Calculations on the (100) Ni2Mo2W surface (C2/m) (4.0 Å thick film) with PBE yield a surface energy per unit area of 2.6 J/m^2.
With WC, we obtain for a neutral C-on-Si antisite (CSi) (site 4 of 5) in SnSi5C6 (P3m1) (36 atoms per supercell, pure elements as reference) (remark: doubtful: it includes the strain energy of another functional's geometry) an energy of formation of 4.2 eV.
With vdW-DF-C09, we obtain for a neutral Al vacancy (VAl) in ordered In1.5Al0.5O3 (R3) (40 atoms per supercell, pure elements as reference) (remark: doubtful: it includes the strain energy of another functional's geometry) an energy of formation of 13.1 eV.
Calculations on rhombohedral GeTe with HSE06 yield a theoretical lowest direct band-gap energy E_dir of 0.749 eV.
With PET-MAD-S 1.6 (machine-learned potential), we obtain for the (11-20) surface of InAl4P2As3 (R3m) (4.0 Å film) a surface energy per unit area of 0.6 J/m^2.
With PBEsol, we obtain for the (001) PtBaSi surface (P2_13) (6.6 Å thick film) a nearest-neighbor distance averaged over all atoms of 2.560 Å, a vertical distance between the film's topmost and bottommost nuclei of 5.133 Å and a minimum atomic pair distance r_min of 2.286 Å.
With PBE, we obtain for the (110) surface of L10 NiPt (P4/mmm) (11.5 Å film) a net spin moment of 0.5 Bohr magnetons per atom.
With optB88-vdW, we obtain for WSnSe4 (Imma) an electronic density of states near the Fermi level (within about 0.4 eV) of 0.435 states/eV per atom.
Calculations on a neutral S-on-Se antisite (SSe) in ZrSSe (P3m1) (27 atoms per supercell, pure elements as reference) with SevenNet-l3i5+D3(BJ) (machine-learned potential) yield an energy of formation of -0.4 eV.
With PBE, we obtain for SnSi3C2Ge2 (P3m1) an electronic density of states near the Fermi level (within about 0.2 eV) of 0.121 states/eV per atom, a G_H of 56.33 GPa, a Hill-averaged Young's modulus of 140.4 GPa, a single-crystal elastic constant C11 of 154.6 GPa, a single-crystal elastic constant C12 of 64.22 GPa and a single-crystal elastic constant C13 of 39.30 GPa.
With HSE06@PBE, we obtain for the (100) α-cristobalite GeO2 surface (P4_12_12) (9.9 Å thick film) a theoretical E_gap of 5.1 eV. In the lab, bulk GeO2 (rutile, P42/mnm) shows a band gap of 4.68 eV (10 K, optical absorption).
With r²SCAN, we obtain for the (111) Mg3P2 surface (Pn-3m) (3.5 Å thick film) an electron affinity χ of 2.6 eV.